monoclinic ordered ZrTe1.25S0.75 (Cm)
functional: rev-vdW-DF2
remark: doubtful: the average over energy may be far from the value at the Fermi level itself, and can even change the other way
average DOS within approximately ±0.4 eV of the Fermi level: 0.260 states/eV per atom

orthorhombic ordered Hf2Te0.5S0.5 (Pmma)
functional: PBEsol
average DOS within approximately ±0.4 eV of the Fermi level: 0.463 states/eV per atom
energy relative to the P-6m2 ordering with 0% unlike pairs: 49.02 meV per atom

MnPdSb4 (P2/m), spins parallel
functional: WC
average DOS within approximately ±0.4 eV of the Fermi level: 0.475 states/eV per atom
spin polarization around the Fermi energy: -30.04 %
highest spin magnetic moment among all atomic sites: 1.507 μB

orthorhombic Ta5Ga6 (Cmmm)
functional: WC
average DOS within approximately ±0.4 eV of the Fermi level: 0.440 states/eV per atom

Sc2Ni2Ge3 (Cmcm), -1.5% biaxial strain in the (001) plane
functional: HSE06
average DOS within approximately ±0.4 eV of the Fermi level: 0.333 states/eV per atom

hexagonal molybdenum monocarbide (P63/mmc)
functional: HSE06
average DOS within approximately ±0.4 eV of the Fermi level: 0.277 states/eV per atom
isotropic shear modulus μ (Hill approximation): 225.5 GPa
E_VRH: 565.1 GPa
Poisson's ratio from the Hill-averaged bulk and shear moduli: 0.253
isotropic aggregate V_P: 8.820 km/s
transverse sound velocity v_t of the polycrystalline aggregate: 5.072 km/s
experiment: MoC (hexagonal): Poisson's ratio = 0.204

orthorhombic Ca2Cu (Pnma)
functional: LDA
average DOS within approximately ±0.4 eV of the Fermi level: 0.706 states/eV per atom

monoclinic ZrTi2SnS8 (C2/m)
functional: GFN1-xTB (tight binding)
average DOS within approximately ±0.4 eV of the Fermi level: 0.496 states/eV per atom
isotropic shear modulus μ (Hill approximation): 19.97 GPa
E_VRH: 50.29 GPa
Poisson's ratio from the Hill-averaged bulk and shear moduli: 0.259
isotropic aggregate V_P: 3.894 km/s
transverse sound velocity v_t of the polycrystalline aggregate: 2.221 km/s

orthorhombic V2ZrPd4Ge2Si2 (Immm)
functional: PBEsol
average DOS within approximately ±0.4 eV of the Fermi level: 0.738 states/eV per atom
spin polarization around the Fermi energy: 19.47 %
highest spin magnetic moment among all atomic sites: 1.192 μB

orthorhombic HfNb2Pd15Si3 (Cmmm), -1.6% [010] uniaxial strain
functional: r2SCAN
average DOS within approximately ±0.4 eV of the Fermi level: 0.580 states/eV per atom
total energy per atom referenced to zero strain: 2.777 meV per atom
σ (uniaxial, tension positive): -3.873 GPa

tetragonal Y2Co2O5 (P42/m)
functional: PBEsol+SOC
average DOS within approximately ±0.4 eV of the Fermi level: 0.510 states/eV per atom
highest spin magnetic moment among all atomic sites: 0.916 μB
maximum magnitude of the site-projected orbital moment: 0.090 μB

AuSbAs (P213)
functional: r2SCAN+SOC
average DOS within approximately ±0.4 eV of the Fermi level: 0.391 states/eV per atom

rhombohedral Ta7Cu6 (R-3m), under biaxial strain of +0.5% in the (0001) plane
functional: r2SCAN
average DOS within approximately ±0.4 eV of the Fermi level: 0.724 states/eV per atom
total energy per atom referenced to zero strain: 0.727 meV per atom
average in-plane stress (tensile positive): 1.799 GPa

Ge6Si5C3 (Cm), +2% uniaxial strain along [001], other dimensions held
functional: AM05
average DOS within approximately ±0.4 eV of the Fermi level: 0.080 states/eV per atom

trigonal Ta2Sn3S2Se8 (P3m1)
functional: HSE06
average DOS within approximately ±0.4 eV of the Fermi level: 0.185 states/eV per atom

orthorhombic ZrMo3S8 (Imm2)
functional: r2SCAN+D3(BJ)
remark: doubtful: the average over energy may be far from the value at the Fermi level itself, and can even change the other way
average DOS within approximately ±0.4 eV of the Fermi level: 0.264 states/eV per atom

Y4GeBiSe2 (Imma), at 1.5 GPa
functional: WC
average DOS within approximately ±0.4 eV of the Fermi level: 0.283 states/eV per atom

Ti2Pt3S3Se7 (P3m1), at 4 GPa
functional: r2SCAN+D3(BJ)
average DOS within approximately ±0.4 eV of the Fermi level: 0.261 states/eV per atom

trigonal ordered Hf0.25Zr0.75S0.25Te1.75 (P3m1), external pressure of 6 GPa
functional: MGGAC
average DOS within approximately ±0.4 eV of the Fermi level: 0.254 states/eV per atom

orthorhombic Nb3TiO8 (Pmmm)
functional: rSCAN
average DOS within approximately ±0.4 eV of the Fermi level: 0.498 states/eV per atom

Ba3Mg6Pt3Ag2Au (Fmm2), +3% biaxial strain in the (010) plane
functional: HSE12s
remark: doubtful: the average over energy may be far from the value at the Fermi level itself, and can even change the other way
average DOS within approximately ±0.4 eV of the Fermi level: 0.386 states/eV per atom

tetragonal VW4Si3 (I4/mcm)
functional: PBEsol
average DOS within approximately ±0.4 eV of the Fermi level: 0.538 states/eV per atom

trigonal GeIn4STe6 (P-3m1), under biaxial strain of -3% in the (0001) plane
functional: HSE06
average DOS within approximately ±0.4 eV of the Fermi level: 0.200 states/eV per atom

orthorhombic ordered InGaSn0.5Ge0.5Se3 (Amm2), under biaxial strain of +2.25% in the (001) plane
functional: HSE12s
average DOS within approximately ±0.4 eV of the Fermi level: 0.349 states/eV per atom

orthorhombic Pt2NiAl3 (Ibam)
functional: HSE06
average DOS within approximately ±0.4 eV of the Fermi level: 0.337 states/eV per atom

orthorhombic PtCo5Al6 (Cmmm), external pressure of 8 GPa
functional: r2SCAN
average DOS within approximately ±0.4 eV of the Fermi level: 0.354 states/eV per atom
spin polarization around the Fermi energy: 49.36 %
highest spin magnetic moment among all atomic sites: 0.648 μB

Ni10HgAu (C2/m), +6.75% shear strain between [010] and [100]
functional: HSE12s
remark: doubtful: the cells may be in different spin or electronic states, so their differences needn't come from the stated change
average DOS within approximately ±0.4 eV of the Fermi level: 0.217 states/eV per atom
spin polarization around the Fermi energy: -3.42 %
highest spin magnetic moment among all atomic sites: 1.027 μB

trigonal ordered Hf0.75Zr0.25Sb0.5As0.5 (P-3m1), +3% (10-10) biaxial strain, out-of-plane dimension fixed
functional: PBEsol
remark: doubtful: the average over energy may be far from the value at the Fermi level itself, and can even change the other way
average DOS within approximately ±0.4 eV of the Fermi level: 0.297 states/eV per atom

cubic Pd3Ga7 (Im-3m)
functional: PBEsol
remark: doubtful
average DOS within approximately ±0.4 eV of the Fermi level: 0.275 states/eV per atom

tetragonal ScCo2Sn (P4/mmm), P4/mmm-ordered, unlike-pair fraction 67%
functional: HSE12s
average DOS within approximately ±0.4 eV of the Fermi level: 0.375 states/eV per atom
spin polarization around the Fermi energy: -14.92 %
highest spin magnetic moment among all atomic sites: 1.594 μB
experiment: ScCo2Sn (Fm-3m): ordered moment = 0.55 μB (for Co, magnetization at 5 K)

trigonal uranous-uranic oxide (P-31m), +5.4% shear, axes [1-100] and [11-20]
functional: PBEsol
remark: doubtful
average DOS within approximately ±0.4 eV of the Fermi level: 1.006 states/eV per atom
spin polarization around the Fermi energy: 62.52 %

In3Al3P5Sb (P3m1), +3% biaxial strain in the (10-10) plane
functional: HSE06
average DOS within approximately ±0.4 eV of the Fermi level: 0.051 states/eV per atom